Computed values

When GaPO4 in R-3 is calculated with DFT (r2SCAN), the volume is 23 Å³ per atom. Measurements on GaPO4 (P3121) find a volume of 12.74 Å³/atom (293 K, diffraction).
When K4OBr2 in I4/mmm is calculated with r²SCAN+rVV10, the volume is 30 Å³ per atom. Measurements on it find a volume of 31.25 Å³/atom (diffraction).
When MnGa2AlS6 in C2/c is calculated with DFT (r2SCAN), the volume is 19 Å³ per atom.
We ran r²SCAN+rVV10 on K2Pu3Cl8 in C2/m and found that its volume is 30 Å³ per atom.
We ran DFT (r2SCAN) on Pd2Au3Sn8 in P2/m and found that its volume is 24 Å³ per atom.
We ran DFT (r2SCAN) on Y3ScP4 in Cmmm and found that its volume is 22 Å³ per atom.
We ran r²SCAN+rVV10 on Bi3Te2Se2 in C2/m and found that its volume is 34 Å³ per atom.
We ran r²SCAN+U on Cs2UOBr5 in I4mm and found that its volume is 38 Å³ per atom.
When Mg2RhAg in P4/mmm is calculated with DFT (r2SCAN), the volume is 16 Å³ per atom.
We ran r²SCAN+rVV10 on C10H10BiBr5N2 in P-1 and found that its volume is 15 Å³ per atom.
We ran DFT (r2SCAN) on SrYGa4 in I-4m2 and found that its volume is 23 Å³ per atom.
We ran DFT (r2SCAN) on YZnSn2 in P4/nmm and found that its volume is 23 Å³ per atom.
When skutterudite Sn3Ir2Se3 in R-3 is calculated with DFT (r2SCAN), the volume is 23 Å³ per atom.
When La2Br2Cl3 in C2/m is calculated with r²SCAN+rVV10, the volume is 27 Å³ per atom.
When CrTi4S8 in C2/m is calculated with DFT (r2SCAN), the volume is 18 Å³ per atom.
We ran DFT (r2SCAN) on K3AgCr2O8 in P-3m1 and found that its volume is 16 Å³ per atom.
When CsTbZnTeSe2 in Cmcm is calculated with r²SCAN+rVV10, the volume is 33 Å³ per atom.
When Y2Pd4GeSi3 in P-4m2 is calculated with DFT (r2SCAN), the volume is 17 Å³ per atom.
We ran DFT (r2SCAN) on La2Pd4ZnGa3 in P-4m2 and found that its volume is 20 Å³ per atom.
When ZnFeSnO4 in P4122 is calculated with r²SCAN+U, the volume is 12 Å³ per atom.
When Rb2SrCdI6 in R-3 is calculated with r²SCAN+rVV10, the volume is 44 Å³ per atom.
We ran DFT (r2SCAN) on ZrTiMn11 in Cm and found that its volume is 15 Å³ per atom.
When InGa2Sn2 in P4/mbm is calculated with DFT (r2SCAN), the volume is 24 Å³ per atom.
When KSr2Ta3O10 in P4/mmm is calculated with DFT (r2SCAN), the volume is 15 Å³ per atom.
When K2OsBr4Cl2 in C2/m is calculated with r²SCAN+rVV10, the volume is 28 Å³ per atom.
When Cs2BaPaSe4 in P2/m is calculated with r²SCAN+rVV10, the volume is 37 Å³ per atom.
When BaNpF6 in Fm-3m is calculated with DFT (r2SCAN), the volume is 27 Å³ per atom.
We ran DFT (r2SCAN) on BaGeF6 in Fm-3m and found that its volume is 21 Å³ per atom. Experimentally, BaGeF6 (R-3m) has a volume of 13.63 Å³/atom (diffraction).
We ran r²SCAN+U on KCu3Cl6 in C2/m and found that its volume is 22 Å³ per atom.
When anti-Th3P4-type Nd4Bi3 is calculated with r²SCAN+rVV10, the volume is 32 Å³ per atom.
When C11H11NO5Zn in P21 is calculated with r²SCAN+rVV10, the volume is 10 Å³ per atom.
We ran DFT (r2SCAN) on Y4Ga12Sn in Im-3m and found that its volume is 20 Å³ per atom.